Calculated properties

| Formula | Symmetry | Case | Theory | Remark | Result | measured |
|---|---|---|---|---|---|---|
| CaMgTi4O8 | Amm2 | - | MACE-MPA-0 (machine-learned potential) | - | formation energy per atom -3.02 eV atom⁻¹ | - |
| rhombohedral ordered In$_{0.6}$Al$_{0.4}$N | #160 | - | DFT (r2SCAN) | - | lowest zone-center optical phonon frequency (negative if imaginary) 57.71 1/cm; isotropic average of the lattice thermal conductivity tensor at 300 K 47.59 W m⁻¹ K⁻¹; phonon thermal conductivity perpendicular to the c-axis at 300 K 60.14 W m⁻¹ K⁻¹; orientation-averaged phonon thermal conductivity at 300 K for isotopically pure material 47.89 W m⁻¹ K⁻¹ | - |
| orthorhombic PbTi$_5$ | #65 | - | GAM | - | formation energy per atom 0.04 eV atom⁻¹ | - |
| delafossite O$_2$PdRh | - | - | DFT (r2SCAN) | - | e-ph resistivity at 300 K (I ∥ ab) 9.055 μΩ·cm; e-ph resistivity at 300 K (I ∥ c) 2621 μΩ·cm; electron-phonon coupling strength λ 0.124; electronic mean free path at T = 300 K 19.88 nm | resistivity 10 μΩ cm (in the basal plane, 300 K, ion-beam-patterned bar) |
| hexagonal InNi$_3$ | - | -2.4% uniaxial strain along [1-100] | HISS | doubtful: the cell isn't fully relaxed | magnetization M 0.69 μB per atom | - |
| Li3TaS4 | P-43m | - | SOGGA | - | reciprocal of the direction-averaged inverse hole effective mass 1.949 mₑ; G$_{Hill}$ 6.65 GPa; Young's modulus (Voigt–Reuss–Hill average) 16.77 GPa; C$_{11}$ 32.38 GPa; C$_{12}$ 1.38 GPa | - |
| orthorhombic Li$_2$Rb$_2$Te$_4$Zr | #21 | - | DFT (PBEsol) | - | Debye temperature (elastic) 141.6 K | - |
| MgSc2Se4 | R-3m | - | PET-OMAD-S+D3(BJ) (machine-learned potential) | - | average volume per atom 25.5 Å3/atom | - |